Relaxed structures from a DFT study of Y on Si's site in Si3N4 (P31c)

They can include metastable forms and reference structures, such as a clean host or a free molecule. Learned potentials proposed many of the starting structures, and made any amorphous part.

A periodic cell (N48Si35Y, charge -2, net moment 1 μB), relaxed in HSE06 with forces of up to 0.33 eV/Å left:
84
Lattice="3.8763 -6.7139 5.6197 -7.7525 0 5.6197 -3.8763 -6.7139 -5.6197" pbc="T T T"
N -3.866 -6.771 -3.972
N -2.695 -8.899 -2.605
N -6.35 -6.702 -2.563
N -2.535 -4.661 -2.617
N -5.049 -9.341 -1.307
N -8.782 -6.365 -1.252
N -1.15 -2.659 -1.273
Si -3.6 -8.384 -1.174
N -3.902 -6.661 -1.207
N -1.02 -6.378 -1.249
Si -2.553 -5.582 -1.165
Si -5.531 -6.108 -1.145
N -5.723 -4.393 -1.114
Y -1.285 -10.237 -0.107
Si -6.172 -9.585 -0.006
Si -7.97 -7.244 0.004
Si -0.17 -7.212 0.018
Si -2.318 -2.883 -0.003
Si -5.256 -3.25 0.052
N -6.328 -6.744 0.246
N -2.69 -4.568 0.222
N -2.833 -8.718 0.254
N -8.772 -7.04 1.546
N -1.051 -7.033 1.526
N -1.704 -2.315 1.53
N -5.598 -9.018 1.55
Si -10.305 -7.867 1.642
Si -2.601 -7.818 1.633
N -5.017 -4.059 1.558
Si 0.282 -11.773 1.677
Si -5.516 -7.283 1.677
N -3.909 -6.668 1.706
Si -3.57 -4.997 1.659
Si -1.643 -0.569 1.651
N -1.07 -10.865 1.942
N -0.062 -4.531 2.401
N -3.863 -11.172 2.5
N -7.727 -4.488 2.475
Si 1.512 -3.869 2.598
Si -4.099 -12.848 2.826
Si -5.213 -10.151 2.815
Si -7.986 -6.162 2.833
Si -0.217 -6.231 2.819
Si -6.177 -3.827 2.792
Si -9.078 -3.457 2.793
Si -1.357 -3.458 2.789
Si -2.309 -10.51 2.936
N -6.492 -11.31 3.025
N -2.647 -4.588 3.044
N -6.543 -2.152 3.021
N -2.673 -8.808 3.056
N 1.331 -6.935 3.093
N -6.337 -6.68 3.065
N 2.277 -4.669 3.796
N -4.962 -9.365 4.348
N -5.542 -4.381 4.297
N -1.044 -6.398 4.359
Si -7.43 -1.737 4.449
Si -6.473 -12.302 4.463
Si -3.55 -8.387 4.469
N -3.884 -6.691 4.494
Si 2.285 -6.185 4.455
Si -5.509 -6.105 4.49
Si -2.565 -5.573 4.468
N -7.52 -8.753 5.176
N -3.847 -2.194 5.24
N -0.023 -8.961 5.314
Si -5.182 -3.23 5.524
Si -6.133 -9.567 5.612
Si -0.243 -7.274 5.632
N -6.61 -11.245 5.831
N -2.664 -4.555 5.848
N -6.48 -2.125 5.819
N -2.623 -8.769 5.867
N 1.388 -6.766 5.851
N -6.312 -6.573 5.932
N -5.019 -4.031 7.006
N -5.486 -9.033 7.137
N -1.039 -6.998 7.175
Si -2.579 -7.796 7.294
Si -5.528 -7.295 7.306
N -3.899 -6.681 7.301
Si -3.598 -4.974 7.28
N -3.836 -6.787 10.053

A periodic cell (N48Si35Y, charge -3), relaxed in HSE06 with forces of up to 0.19 eV/Å left:
84
Lattice="3.8763 -6.7139 5.6197 -7.7525 0 5.6197 -3.8763 -6.7139 -5.6197" pbc="T T T"
N -3.736 -6.747 -3.98
Si -5.105 -7.587 -3.252
N -2.553 -8.939 -2.622
N -2.545 -4.562 -2.604
N -6.334 -6.62 -2.489
Si -3.817 -8.287 -1.427
N -8.786 -6.369 -1.274
N -1.023 -6.326 -1.284
N -1.13 -2.614 -1.263
N -3.91 -6.458 -1.118
Si -5.533 -5.98 -1.084
Si -2.54 -5.488 -1.143
N -5.737 -4.279 -1.141
Y -1.512 -10.121 -0.154
Si -6.149 -9.677 0.008
Si -7.942 -7.251 -0.033
Si -0.216 -7.209 -0.026
Si -5.231 -3.167 0.036
Si -2.293 -2.791 0.047
N -2.94 -8.555 0.091
N -2.64 -4.489 0.248
N -6.334 -6.696 0.255
N -5.62 -9.023 1.55
Si -2.676 -7.782 1.534
N -8.705 -7.03 1.519
N -1.098 -7.032 1.476
N -5.018 -4.018 1.53
Si -10.205 -7.879 1.641
Si -3.578 -4.973 1.628
N -1.692 -2.369 1.607
Si 0.315 -11.757 1.704
Si -5.537 -7.282 1.661
N -3.956 -6.632 1.708
N -1.11 -10.906 1.83
N -0.022 -4.585 2.384
N -3.877 -11.163 2.473
N -7.723 -4.453 2.466
Si 1.549 -3.91 2.629
Si -4.066 -12.848 2.802
Si -5.23 -10.157 2.803
Si -0.258 -6.266 2.782
Si -7.975 -6.131 2.809
Si -6.17 -3.797 2.774
Si -1.344 -3.57 2.822
Si -9.063 -3.405 2.795
Si -2.319 -10.503 2.881
N -6.505 -11.318 3.012
N -2.719 -8.803 2.971
N 1.299 -6.977 2.982
N -2.664 -4.651 3.029
N -6.539 -2.123 3.004
N -6.348 -6.676 3.052
N 2.322 -4.731 3.845
N -4.996 -9.372 4.336
N -1.07 -6.436 4.324
Si 2.2 -6.319 4.343
N -5.535 -4.375 4.274
Si -6.485 -12.308 4.447
Si -3.566 -8.4 4.426
N -1.102 -2.944 4.418
N -3.912 -6.713 4.478
Si -5.517 -6.102 4.456
Si -2.576 -5.616 4.456
Si -7.406 -1.711 4.455
N -7.603 -8.783 5.184
N -3.806 -2.218 5.239
N 0.006 -8.897 5.329
Si -5.155 -3.245 5.519
Si -6.192 -9.583 5.583
Si -0.154 -7.186 5.629
N -6.661 -11.259 5.811
N -2.634 -8.741 5.837
N 1.415 -6.656 5.771
N -6.424 -2.107 5.792
N -6.337 -6.602 5.87
N -2.709 -4.622 5.855
N -5.034 -4.082 6.994
N -5.494 -9.047 7.088
Si -5.535 -7.318 7.221
N -1.025 -6.978 7.161
Si -2.561 -7.777 7.264
N -3.914 -6.705 7.293
Si -3.618 -5.008 7.28
N -3.861 -6.772 10.05

A periodic cell (N48Si35Y, charge -4, net moment 1 μB), relaxed in HSE06 with forces of up to 0.16 eV/Å left:
84
Lattice="3.8763 -6.7139 5.6197 -7.7525 0 5.6197 -3.8763 -6.7139 -5.6197" pbc="T T T"
N -3.769 -6.771 -3.93
Si -5.122 -7.62 -3.166
N -2.608 -8.968 -2.626
N -2.547 -4.559 -2.611
N -6.349 -6.604 -2.473
Si -3.995 -8.326 -1.274
N -8.806 -6.359 -1.275
N -1.024 -6.328 -1.283
N -1.123 -2.614 -1.254
Si -2.545 -5.49 -1.151
N -3.918 -6.43 -1.112
N -5.724 -4.268 -1.139
Si -5.544 -5.988 -1.046
Y -1.588 -10.157 -0.174
Si -6.028 -9.576 -0.064
Si -7.957 -7.22 -0.019
Si -0.227 -7.232 -0.033
Si -5.222 -3.155 0.034
N -2.953 -8.566 0.13
Si -2.28 -2.792 0.064
N -2.636 -4.485 0.241
N -6.417 -6.546 0.329
N -1.101 -7.059 1.473
N -8.732 -7.032 1.536
N -5.013 -4.003 1.529
N -5.63 -9.013 1.577
Si -2.684 -7.785 1.556
Si -5.552 -7.275 1.633
Si -3.583 -4.977 1.613
N -1.668 -2.382 1.627
Si 0.292 -11.774 1.713
Si -10.225 -7.9 1.674
N -3.967 -6.631 1.7
N -1.12 -10.895 1.827
N 0.016 -4.65 2.258
N -3.883 -11.146 2.489
N -7.723 -4.449 2.482
Si 1.549 -3.91 2.585
Si -4.075 -12.83 2.812
Si -5.242 -10.141 2.815
Si -0.246 -6.294 2.761
Si -7.971 -6.134 2.809
Si -6.166 -3.793 2.772
Si -1.281 -3.651 2.783
Si -9.065 -3.404 2.8
Si -2.32 -10.497 2.893
N -6.508 -11.314 3.011
N -2.72 -8.797 2.994
N 1.306 -7.012 2.975
N -2.649 -4.674 2.99
N -6.539 -2.116 2.998
N -6.345 -6.677 3.057
N 2.33 -4.742 3.791
N -1.069 -6.446 4.302
Si 2.197 -6.317 4.318
N -5.516 -4.361 4.268
Si -6.501 -12.306 4.441
N -5.006 -9.364 4.357
Si -3.573 -8.386 4.439
N -0.939 -3.256 4.4
N -3.9 -6.694 4.482
Si -5.51 -6.095 4.451
Si -2.557 -5.579 4.455
Si -7.394 -1.71 4.46
N -7.639 -8.817 5.198
N -3.759 -2.172 5.198
N 0.023 -8.88 5.351
Si -5.098 -3.214 5.497
Si -6.215 -9.597 5.593
Si -0.153 -7.162 5.621
N 1.399 -6.596 5.748
N -6.672 -11.279 5.819
N -2.627 -8.729 5.841
N -2.697 -4.565 5.832
N -6.392 -2.089 5.782
N -6.336 -6.629 5.854
N -5.009 -4.057 6.969
N -5.491 -9.052 7.087
Si -5.522 -7.32 7.209
N -1.022 -6.959 7.159
Si -3.594 -4.977 7.246
Si -2.556 -7.762 7.263
N -3.907 -6.687 7.282
N -3.868 -6.777 10.052

A periodic cell (N48Si35Y, charge -5), relaxed in HSE06 with forces of up to 0.23 eV/Å left:
84
Lattice="3.8763 -6.7139 5.6197 -7.7525 0 5.6197 -3.8763 -6.7139 -5.6197" pbc="T T T"
N -3.765 -6.788 -3.889
Si -5.075 -7.635 -3.079
N -2.507 -9.041 -2.718
N -2.576 -4.552 -2.603
N -6.341 -6.585 -2.467
N -8.809 -6.366 -1.291
N -1.047 -6.347 -1.291
N -1.115 -2.619 -1.244
N -3.984 -6.359 -1.064
Si -2.566 -5.493 -1.148
Si -4.239 -8.251 -1.019
Si -5.597 -5.927 -1.019
Y -1.791 -10.217 -0.225
Si -5.952 -9.495 -0.063
Si -0.264 -7.289 -0.048
Si -7.967 -7.212 -0.017
Si -5.199 -3.125 0.032
N -2.929 -8.477 0.129
Si -2.243 -2.797 0.1
N -2.614 -4.482 0.25
N -6.481 -6.447 0.363
N -1.096 -7.065 1.479
N -8.75 -7.015 1.523
N -5.004 -3.991 1.517
N -5.671 -9.018 1.643
Si -2.682 -7.754 1.582
Si -5.561 -7.279 1.587
Si -3.568 -4.963 1.623
Si 0.271 -11.78 1.707
Si -10.213 -7.933 1.673
N -3.977 -6.61 1.718
N -1.62 -2.377 1.665
N -1.137 -10.877 1.793
N 0.049 -4.682 2.222
N -3.885 -11.131 2.493
N -7.737 -4.45 2.492
Si 1.599 -3.939 2.516
Si -4.069 -12.822 2.81
Si -5.261 -10.143 2.843
Si -0.233 -6.303 2.751
Si -7.979 -6.144 2.802
Si -6.173 -3.802 2.753
Si -1.197 -3.66 2.819
Si -9.082 -3.412 2.809
Si -2.319 -10.473 2.879
N -6.505 -11.337 3.008
N -2.735 -8.782 3
N 1.315 -7.033 2.964
N -6.352 -6.679 3.041
N -2.615 -4.657 2.988
N -6.538 -2.124 2.979
N 2.4 -4.761 3.723
N -5.508 -4.367 4.238
N -1.072 -6.465 4.285
Si 2.216 -6.313 4.282
Si -6.504 -12.319 4.439
N -5.023 -9.368 4.387
Si -3.587 -8.379 4.448
Si -5.517 -6.104 4.435
N -0.833 -3.36 4.444
Si -7.38 -1.723 4.45
N -1.857 -10.927 4.471
N -3.899 -6.684 4.484
Si -2.541 -5.559 4.458
N -7.721 -8.896 5.229
N -3.736 -2.161 5.194
N 0.065 -8.858 5.38
Si -5.064 -3.218 5.465
Si -6.261 -9.622 5.604
Si -0.141 -7.134 5.612
N 1.382 -6.495 5.71
N -6.362 -2.09 5.747
N -6.653 -11.317 5.831
N -2.611 -8.713 5.834
N -6.352 -6.688 5.82
N -2.659 -4.556 5.832
N -4.995 -4.133 6.885
N -5.51 -9.069 7.089
Si -5.523 -7.337 7.189
N -1.012 -6.951 7.154
Si -3.569 -4.991 7.218
Si -2.545 -7.759 7.259
N -3.903 -6.704 7.275
N -3.864 -6.797 10.055

A periodic cell (N48Si35Y, charge -2, net moment 1 μB), relaxed in DD-RSH-CAM with forces of up to 0.14 eV/Å left:
84
Lattice="3.8763 -6.7139 5.6197 -7.7525 0 5.6197 -3.8763 -6.7139 -5.6197" pbc="T T T"
N -3.866 -6.772 -3.975
N -2.709 -8.9 -2.62
N -6.348 -6.693 -2.569
N -2.528 -4.667 -2.617
N -5.052 -9.34 -1.305
N -1.151 -2.656 -1.268
Si -3.601 -8.383 -1.179
N -3.904 -6.662 -1.212
N -8.782 -6.369 -1.25
N -1.018 -6.379 -1.248
Si -2.553 -5.585 -1.165
Si -5.529 -6.107 -1.148
N -5.715 -4.392 -1.115
Y -1.29 -10.22 -0.099
Si -6.173 -9.585 -0.002
Si -7.97 -7.247 0.008
Si -0.17 -7.212 0.023
Si -2.32 -2.882 0.001
Si -5.254 -3.252 0.056
N -2.826 -8.699 0.243
N -6.326 -6.753 0.238
N -2.698 -4.566 0.216
N -8.772 -7.036 1.547
N -1.052 -7.024 1.53
N -1.704 -2.316 1.532
N -5.595 -9.02 1.553
Si -10.307 -7.865 1.635
Si -2.6 -7.815 1.628
N -5.022 -4.061 1.561
Si -1.641 -0.57 1.648
Si 0.285 -11.776 1.682
Si -5.514 -7.284 1.672
N -3.909 -6.667 1.7
Si -3.572 -4.997 1.655
N -1.069 -10.876 1.951
N -0.062 -4.528 2.414
N -3.863 -11.174 2.52
N -7.727 -4.486 2.493
Si 1.51 -3.872 2.606
Si -4.1 -12.85 2.829
Si -5.211 -10.151 2.821
Si -7.985 -6.159 2.836
Si -0.217 -6.226 2.822
Si -6.178 -3.827 2.797
Si -9.076 -3.457 2.8
Si -1.357 -3.458 2.793
Si -2.307 -10.512 2.94
N -6.488 -11.315 3.019
N -2.684 -8.812 3.048
N -2.641 -4.594 3.037
N -6.551 -2.154 3.013
N 1.337 -6.918 3.077
N -6.334 -6.671 3.056
N 2.267 -4.665 3.808
N -5.541 -4.379 4.3
N -4.965 -9.361 4.351
N -1.043 -6.4 4.361
Si 2.285 -6.185 4.449
Si -7.429 -1.734 4.444
Si -6.473 -12.302 4.461
Si -3.55 -8.386 4.464
N -3.882 -6.691 4.486
Si -5.506 -6.104 4.483
Si -2.564 -5.574 4.464
N -7.517 -8.752 5.198
N -0.025 -8.963 5.33
N -3.849 -2.198 5.26
Si -5.183 -3.235 5.533
Si -6.131 -9.565 5.618
Si -0.242 -7.277 5.634
N -6.619 -11.242 5.828
N 1.392 -6.784 5.842
N -2.674 -4.552 5.84
N -6.473 -2.119 5.81
N -2.615 -8.765 5.859
N -6.308 -6.582 5.919
N -5.026 -4.039 7.013
N -5.483 -9.036 7.143
N -1.038 -6.999 7.176
Si -2.578 -7.797 7.288
Si -5.526 -7.297 7.296
N -3.897 -6.683 7.294
Si -3.599 -4.978 7.275
N -3.836 -6.787 10.044

A periodic cell (N48Si35Y, charge -3), relaxed in DD-RSH-CAM with forces of up to 0.10 eV/Å left:
84
Lattice="3.8763 -6.7139 5.6197 -7.7525 0 5.6197 -3.8763 -6.7139 -5.6197" pbc="T T T"
N -3.736 -6.745 -3.975
Si -5.102 -7.587 -3.245
N -2.565 -8.944 -2.633
N -2.536 -4.57 -2.606
N -6.333 -6.617 -2.49
Si -3.819 -8.285 -1.429
N -8.786 -6.375 -1.271
N -1.02 -6.327 -1.28
N -1.132 -2.61 -1.26
N -3.908 -6.458 -1.12
Si -5.529 -5.984 -1.084
Si -2.539 -5.49 -1.143
N -5.728 -4.283 -1.14
Y -1.5 -10.119 -0.137
Si -6.154 -9.676 0.012
Si -7.943 -7.253 -0.025
Si -0.212 -7.207 -0.021
Si -5.231 -3.172 0.039
N -2.935 -8.55 0.081
Si -2.296 -2.79 0.052
N -6.332 -6.707 0.249
N -2.65 -4.486 0.243
Si -2.675 -7.784 1.525
N -8.708 -7.029 1.524
N -1.099 -7.025 1.478
N -5.022 -4.021 1.534
N -5.616 -9.026 1.552
Si -10.209 -7.877 1.639
Si -3.58 -4.974 1.626
N -1.69 -2.369 1.609
Si 0.316 -11.757 1.706
Si -5.534 -7.284 1.657
N -3.953 -6.635 1.699
N -1.109 -10.912 1.84
N -0.025 -4.581 2.4
N -3.876 -11.166 2.495
N -7.723 -4.452 2.484
Si 1.547 -3.915 2.631
Si -4.067 -12.851 2.806
Si -5.227 -10.158 2.809
Si -0.257 -6.262 2.782
Si -7.975 -6.129 2.813
Si -6.171 -3.797 2.779
Si -1.347 -3.566 2.826
Si -9.063 -3.407 2.801
Si -2.318 -10.506 2.887
N -6.5 -11.323 3.005
N -2.727 -8.807 2.964
N 1.306 -6.96 2.964
N -6.345 -6.666 3.041
N -2.659 -4.656 3.021
N -6.549 -2.125 2.999
N 2.318 -4.724 3.849
N -4.999 -9.368 4.34
N -1.075 -6.438 4.32
Si 2.199 -6.313 4.329
N -5.534 -4.373 4.277
Si -6.486 -12.309 4.443
Si -3.565 -8.4 4.423
Si -5.513 -6.102 4.448
Si -2.578 -5.615 4.45
N -1.115 -2.933 4.417
N -3.909 -6.714 4.469
Si -7.408 -1.706 4.453
N -7.596 -8.779 5.203
N 0.003 -8.898 5.346
N -3.811 -2.219 5.261
Si -5.159 -3.247 5.525
Si -6.189 -9.583 5.591
Si -0.157 -7.189 5.623
N 1.407 -6.66 5.745
N -6.665 -11.258 5.806
N -2.626 -8.737 5.831
N -2.719 -4.619 5.847
N -6.419 -2.099 5.787
N -6.33 -6.61 5.856
N -5.037 -4.087 6.997
N -5.491 -9.049 7.094
Si -5.532 -7.319 7.211
N -1.024 -6.979 7.159
Si -2.561 -7.778 7.261
N -3.913 -6.706 7.284
Si -3.617 -5.01 7.275
N -3.863 -6.771 10.043

A periodic cell (N48Si35Y, charge -4, net moment 1 μB), relaxed in DD-RSH-CAM:
84
Lattice="3.8763 -6.7139 5.6197 -7.7525 0 5.6197 -3.8763 -6.7139 -5.6197" pbc="T T T"
N -3.767 -6.768 -3.926
Si -5.118 -7.617 -3.161
N -2.615 -8.975 -2.641
N -2.538 -4.565 -2.613
N -6.349 -6.603 -2.471
Si -4 -8.318 -1.276
N -8.806 -6.365 -1.272
N -1.019 -6.327 -1.279
N -1.125 -2.609 -1.252
Si -2.542 -5.488 -1.15
N -3.916 -6.423 -1.113
N -5.718 -4.271 -1.14
Si -5.541 -5.99 -1.046
Y -1.568 -10.15 -0.161
Si -6.043 -9.581 -0.055
Si -7.959 -7.221 -0.01
Si -0.222 -7.228 -0.027
Si -5.222 -3.161 0.037
N -2.946 -8.562 0.116
Si -2.282 -2.789 0.068
N -2.643 -4.48 0.238
N -6.417 -6.552 0.325
Si -2.683 -7.787 1.545
N -1.102 -7.052 1.476
N -8.734 -7.031 1.542
N -5.017 -4.008 1.531
N -5.626 -9.021 1.58
Si -5.549 -7.279 1.626
Si -3.584 -4.98 1.61
N -1.666 -2.38 1.629
Si 0.295 -11.773 1.716
Si -10.228 -7.898 1.672
N -3.965 -6.634 1.691
N -1.119 -10.902 1.835
N 0.011 -4.644 2.278
N -3.882 -11.152 2.51
N -7.721 -4.449 2.498
Si 1.548 -3.915 2.59
Si -4.076 -12.835 2.816
Si -5.239 -10.145 2.822
Si -0.245 -6.289 2.761
Si -7.97 -6.133 2.813
Si -6.166 -3.793 2.777
Si -1.288 -3.645 2.786
Si -9.062 -3.406 2.806
Si -2.319 -10.5 2.896
N -6.503 -11.32 3.004
N -2.728 -8.801 2.985
N 1.313 -6.994 2.958
N -6.341 -6.668 3.045
N -2.645 -4.681 2.982
N -6.548 -2.119 2.994
N 2.325 -4.735 3.8
N -1.071 -6.446 4.301
Si 2.196 -6.312 4.306
N -5.516 -4.361 4.27
Si -6.5 -12.307 4.438
N -5.006 -9.362 4.36
Si -3.57 -8.387 4.434
Si -5.505 -6.096 4.442
Si -2.558 -5.58 4.448
N -0.967 -3.231 4.398
N -3.897 -6.697 4.473
Si -7.396 -1.706 4.458
N -7.628 -8.81 5.216
N -3.768 -2.175 5.224
N 0.019 -8.883 5.365
Si -5.105 -3.218 5.506
Si -6.209 -9.595 5.6
Si -0.155 -7.167 5.616
N 1.393 -6.604 5.724
N -6.677 -11.276 5.814
N -2.618 -8.726 5.834
N -6.328 -6.633 5.842
N -2.709 -4.568 5.826
N -6.389 -2.083 5.777
N -5.015 -4.066 6.971
N -5.487 -9.054 7.093
Si -5.52 -7.322 7.199
N -1.022 -6.962 7.158
Si -3.596 -4.982 7.243
Si -2.556 -7.765 7.261
N -3.905 -6.69 7.274
N -3.87 -6.774 10.044

A periodic cell (N48Si35Y, charge -5), relaxed in DD-RSH-CAM with forces of up to 0.12 eV/Å left:
84
Lattice="3.8763 -6.7139 5.6197 -7.7525 0 5.6197 -3.8763 -6.7139 -5.6197" pbc="T T T"
N -3.762 -6.787 -3.884
Si -5.07 -7.634 -3.071
N -2.51 -9.05 -2.743
N -2.565 -4.56 -2.604
N -6.341 -6.586 -2.46
N -8.81 -6.37 -1.287
N -1.043 -6.346 -1.288
N -1.118 -2.613 -1.242
N -3.981 -6.354 -1.06
Si -2.565 -5.493 -1.146
Si -4.251 -8.245 -1.01
Si -5.593 -5.929 -1.016
Y -1.756 -10.198 -0.214
Si -5.965 -9.495 -0.057
Si -0.258 -7.281 -0.04
Si -7.968 -7.21 -0.01
Si -5.199 -3.131 0.034
N -2.931 -8.482 0.121
Si -2.247 -2.794 0.104
N -2.623 -4.475 0.247
N -6.48 -6.452 0.36
N -1.099 -7.06 1.482
N -8.75 -7.014 1.528
N -5.008 -3.995 1.52
N -5.667 -9.026 1.647
Si -2.683 -7.759 1.572
Si -5.558 -7.285 1.582
Si -3.571 -4.968 1.619
Si 0.275 -11.781 1.711
Si -10.214 -7.932 1.666
N -3.975 -6.615 1.711
N -1.62 -2.375 1.667
N -1.136 -10.887 1.802
N 0.043 -4.679 2.24
N -3.884 -11.139 2.516
N -7.735 -4.451 2.507
Si 1.597 -3.946 2.515
Si -4.07 -12.828 2.815
Si -5.257 -10.147 2.85
Si -0.234 -6.301 2.751
Si -7.977 -6.143 2.804
Si -6.173 -3.803 2.759
Si -1.206 -3.658 2.819
Si -9.079 -3.413 2.814
Si -2.319 -10.477 2.883
N 1.321 -7.016 2.948
N -6.5 -11.343 3.001
N -2.74 -8.787 2.994
N -6.347 -6.67 3.031
N -2.612 -4.667 2.978
N -6.547 -2.127 2.974
N 2.394 -4.754 3.729
N -5.507 -4.366 4.24
N -1.075 -6.464 4.284
Si 2.214 -6.307 4.269
Si -6.503 -12.319 4.436
N -5.021 -9.367 4.391
Si -3.583 -8.381 4.444
Si -5.512 -6.105 4.427
N -0.865 -3.339 4.438
Si -7.382 -1.718 4.445
N -1.851 -10.93 4.47
N -3.896 -6.687 4.476
Si -2.543 -5.558 4.451
N -7.705 -8.883 5.245
N -3.746 -2.162 5.218
N 0.059 -8.86 5.393
Si -5.071 -3.221 5.472
Si -6.253 -9.619 5.61
Si -0.142 -7.137 5.607
N 1.377 -6.501 5.687
N -6.359 -2.082 5.738
N -6.661 -11.312 5.825
N -2.601 -8.709 5.828
N -6.344 -6.69 5.81
N -2.67 -4.556 5.825
N -4.999 -4.142 6.886
N -5.506 -9.071 7.096
Si -5.521 -7.339 7.18
N -1.011 -6.953 7.153
Si -3.571 -4.995 7.213
Si -2.545 -7.761 7.256
N -3.901 -6.706 7.267
N -3.866 -6.793 10.046
